rhombohedral SnZnO₂ (tin zinc oxide) (R3m, no. 160) / r2SCAN+rVV10 (remark: doubtful) / hole mass (harmonic mean over directions): 1.126 m_e
Sn (Cmmm) / DFT (PBE) / density: 6.740 g/cm³ / mean distance to the nearest neighbour: 3.080 Å / lattice constant a: 4.346 Å / lattice constant b: 4.366 Å / lattice constant c: 3.083 Å / mean distance from the Sn site to its 6 nearest neighbours: 3.081 Å; vs experimental value: Sn (β (white, body-centred tetragonal), I41/amd): density 7.29 g/cm³
monoclinic Ti₃N₂P₂ (P2₁/m, no. 11) / DFT (PBEsol) / density of states within about 0.4 eV of the Fermi level: 0.215 states/eV per atom
L12 Ni₃Pt (Pm-3m, no. 221), +1.5% biaxial strain in the (001) plane / DFT (PBE) / density: 12.48 g/cm³ / mean distance to the nearest neighbour: 2.581 Å / shortest distance from Ni to its first shell of neighbours: 2.581 Å / longest distance from Ni to its first shell of neighbours: 2.623 Å / strain normal to the (001) plane: -1.730 %
MoNbN2 (P-6m2) / MACE-MPA-0 (machine-learned potential) / shear modulus (Hill average): 109.4 GPa / Young's modulus (Hill average): 295.5 GPa / elastic constant C11: 510.7 GPa / elastic constant C12: 238.0 GPa / elastic constant C13: 239.1 GPa / elastic constant C33: 525.8 GPa
InSbSeTe₂, ultrathin sheet, on the lattice of BiSbSeTe2 / DFT (PBEsol) / lowest optical phonon at the zone centre (negative if imaginary): 18.99 cm⁻¹
tetragonal TlAlSb₂ (thallium aluminum antimonide) (P-4m2, no. 115), +3% shear strain between [100] and [001] / PET-OMAD-S (machine-learned potential) (remark: without LO-TO splitting) / top optical phonon: 293 cm-1
orthorhombic Zr₄CN₃ (Cmmm, no. 65) / DFT (PBEsol) (remark: doubtful) / energy of formation: -1.74 eV/atom
tetragonal Sc₂O₃ (scandium oxide) (P-42₁c, no. 114) / MACE-MPA-0 (machine-learned potential) / volume: 14.7 Å³/atom; vs experimental value: Sc2O3 (Ia-3): volume 11.96 Å³/atom (diffraction)
orthorhombic ZrCoSi₂ (zirconium cobalt silicide) (Pmn2₁, no. 31) / DFT (PBE) (remark: doubtful: it includes the strain energy of another functional's geometry) / energy of formation: -0.64 eV/atom
trigonal PdPtSbNa (P3m1, no. 156) / DFT (PBEsol) / density of states within about 0.2 eV of the Fermi level: 0.538 states/eV per atom / mean Fermi velocity: 5.019 10⁵ m/s
SiC (P3m1), at 3 GPa / PET-MAD-S 1.6 (machine-learned potential) / volume: 10.2 Å³/atom; vs experimental value: SiC (R3m) at ambient pressure: volume 10.33 Å³/atom (diffraction)
face-centered cubic Au / MS2 / bulk modulus: 180 GPa; vs experimental value: bulk modulus 173.5 GPa (fcc, 298 K)
rhombohedral Al₂PSb (R3m, no. 160), -1.6% biaxial strain in the (0001) plane / DFT (PBEsol) / calculated smallest direct gap: 0.416 eV
trigonal InScO₃ (indium scandium oxide) (P3m1, no. 156) / SevenNet-0 (machine-learned potential) / lowest optical phonon at the zone centre (negative if imaginary): 115.5 cm⁻¹
trigonal Sn₃C₃Si₂ (P3m1, no. 156) / PBEsol+SOC (remark: doubtful: it includes the strain energy of another functional's geometry) / energy of formation: 0.75 eV/atom
anatase TiO₂, +2% uniaxial strain along [001] / GFN1-xTB (tight binding) / volume: 10.3 Å³/atom; vs experimental value: unstrained TiO2 (I41/amd): volume 12.01 Å³/atom (diffraction)
NbMoSe2Te2 (P-6m2), -1% biaxial strain in the (0001) plane / rev-vdW-DF2 / volume: 23.1 Å³/atom
orthorhombic ZrSiO₄ (Cmmm, no. 65) / r2SCANh / calculated smallest direct gap: 2.821 eV
tetragonal LaRhGe₃ (lanthanum rhodium germanide) (I4mm, no. 107) / DFT (PBE) / volume: 20.6 Å³/atom
trigonal InGa₂P₂As (P3m1, no. 156) / r2SCAN+D3(BJ) / mean electron mass: 0.10 m_e
trigonal PbZn₂SSe₂ (P-3m1, no. 164) / DFT (PBE) / lowest optical phonon at the zone centre (negative if imaginary): -116.5 cm⁻¹
cubic PtLiSi (platinum lithium silicide) (F-43m, no. 216) / SevenNet-l3i5 (machine-learned potential) (remark: without LO-TO splitting) / top optical phonon: 416 cm-1
α-Si₃N₄ (P31c, no. 159), +1% biaxial strain in the (0001) plane, other dimensions held / GFN1-xTB (tight binding) / hole mass (harmonic mean over directions): 2.428 m_e